{"compound": "Pb8SSe7", "space_group": "P-6m2", "method": "PET-OMat-S (machine-learned potential)", "remark": "without LO-TO splitting", "ω_max(Γ) [cm⁻¹]": 179}
{"compound": "niobium molybdenum telluride (NbMoTe4)", "space_group": "R3m", "system": "under 1.5 GPa", "method": "r²SCAN+rVV10", "electronic density of states near the Fermi level (within about 0.2 eV) [states/eV per atom]": 0.474}
{"compound": "Mo2RhCu5", "space_group": "Amm2", "method": "r²SCAN", "formation energy [eV atom⁻¹]": 0.26}
{"compound": "antiperovskite Mn4N", "method": "r²SCAN", "volume [Å3/atom]": 12.6, "experiment": "volume = 11.57 Å³/atom (diffraction)"}
{"compound": "manganese nitride (Mn2N)", "space_group": "P-31m", "method": "LDA+SOC", "electronic density of states near the Fermi level (within about 0.2 eV) [states/eV per atom]": 0.987, "maximum local spin moment [μ_B]": 1.847, "magnitude of the largest atomic orbital magnetic moment [μ_B]": 0.009, "experiment": "Mn2N (orthorhombic, Pbcn): ordered moment = 1.6 μB (for Mn, 120 K)"}
{"compound": "Au2ZnSiSe4", "space_group": "Pmn21", "system": "ε_[001] = -2%, uniaxial", "method": "r²SCAN", "remark": "doubtful", "harmonic mean of the directional hole effective masses [mₑ]": 0.641}
{"compound": "Na5AgAs2S8", "space_group": "Pm", "system": "ε_[010] = -0.75%, uniaxial", "method": "r²SCAN", "remark": "doubtful", "average electron effective mass [mₑ]": 0.46}
{"compound": "nickel tin antimonide (Ni3Sn2Sb)", "space_group": "Cmcm", "method": "vdW-DF2", "remark": "doubtful: it includes the strain energy of another functional's geometry", "formation energy [eV atom⁻¹]": 0.12}
{"compound": "CuAlSSe", "space_group": "I212121", "system": "under biaxial strain of +2% in the (010) plane", "method": "GGA-PBEsol", "remark": "doubtful: it relaxed to a cell whose proportions differ from the given one's by over 8%", "volume [Å3/atom]": 20.0}
{"compound": "Ga4Al3NAs6", "space_group": "R3m", "system": "at the lattice parameters of Ga4Al3NP6", "method": "GW (G₀W₀@HSE06)", "calculated Eg^dir [eV]": 0.951}
{"compound": "Hg2Be4Se3Te3", "space_group": "P3m1", "method": "GW (G₀W₀@HSE06)", "calculated energy gap [eV]": 0.89}
{"compound": "Cu6Fe2GeS8", "space_group": "P-4m2", "method": "r²SCAN", "remark": "not the ground state", "formation energy [eV atom⁻¹]": -0.43}
{"compound": "yttrium copper arsenide (Y2Cu4As5)", "space_group": "I4/mmm", "system": "ε_[110] = -0.8%, uniaxial", "method": "r²SCAN", "unit cell dimension a [Å]": 3.920, "unit cell dimension c [Å]": 25.36, "calculated density [g/cc]": 6.875, "average nearest-neighbour interatomic distance [Å]": 2.596, "shortest bond length from As to its first coordination sphere [Å]": 2.433, "maximum distance from As to its first-shell neighbors [Å]": 3.031}
{"compound": "thorium copper phosphide (ThCu2P2)", "space_group": "P-3m1", "method": "GGA-PBEsol", "formation energy [eV atom⁻¹]": -0.80}
{"compound": "barium manganese gallium oxide (Ba2MnGa2O6)", "space_group": "R-3m", "system": "under 5 GPa", "method": "r²SCAN", "unit cell dimension a [Å]": 5.713, "unit cell dimension c [Å]": 16.33, "calculated density [g/cc]": 6.100, "average nearest-neighbour interatomic distance [Å]": 2.040}
{"compound": "Pd-Ni compound Pd3Ni5", "space_group": "Cmmm", "method": "GGA-PBEsol", "volume [Å3/atom]": 12.1}
{"compound": "Ta-V-Mo-Ga compound TaVMoGa4", "space_group": "I-4m2", "method": "PET-OMAD-S (machine-learned potential)", "volume [Å3/atom]": 14.9}
{"compound": "Mo2Ta2S3Te5", "space_group": "P3m1", "system": "on the lattice of Mo2V2S3Te5", "method": "LDA", "calculated energy gap [eV]": 0.00}
{"compound": "tungsten molybdenum vanadium oxide (WMo2VO8)", "space_group": "P2/m", "method": "r²SCAN", "electronic density of states near the Fermi level (within about 0.4 eV) [states/eV per atom]": 0.486}
{"compound": "Al2GaP2As", "space_group": "I4mm", "system": "under biaxial strain of +1.5% in the (110) plane", "method": "GGA-PBEsol", "electronic density of states near the Fermi level (within about 0.2 eV) [states/eV per atom]": 0.435, "elastic strain energy [meV per atom]": 4.792, "mean in-plane stress (negative in compression) [GPa]": 2.911}
{"compound": "CoCrS2Br2", "system": "ultrathin sheet, uniaxial strain of -2% parallel to the shortest primitive vector", "method": "HSE", "electron affinity [eV]": 5.24}
{"compound": "Eu-Au compound EuAu", "space_group": "Cmcm", "method": "r²SCAN", "volume [Å3/atom]": 27.0}
{"compound": "tin selenide (SnSe2)", "space_group": "R-3m", "method": "SevenNet-l3i5 (machine-learned potential)", "remark": "doubtful: it includes the strain energy of another functional's geometry", "formation energy [eV atom⁻¹]": -0.32, "experiment": "SnSe2 (P-3m1): formation enthalpy = -124.7 kJ/mol (298 K)"}
{"compound": "PtCo3Al4", "space_group": "Im-3m", "method": "r²SCAN", "calculated density [g/cc]": 8.095, "average nearest-neighbour interatomic distance [Å]": 2.519, "unit cell dimension a [Å]": 5.817, "mean bond length between the Co site and its 8 nearest neighbours [Å]": 2.519}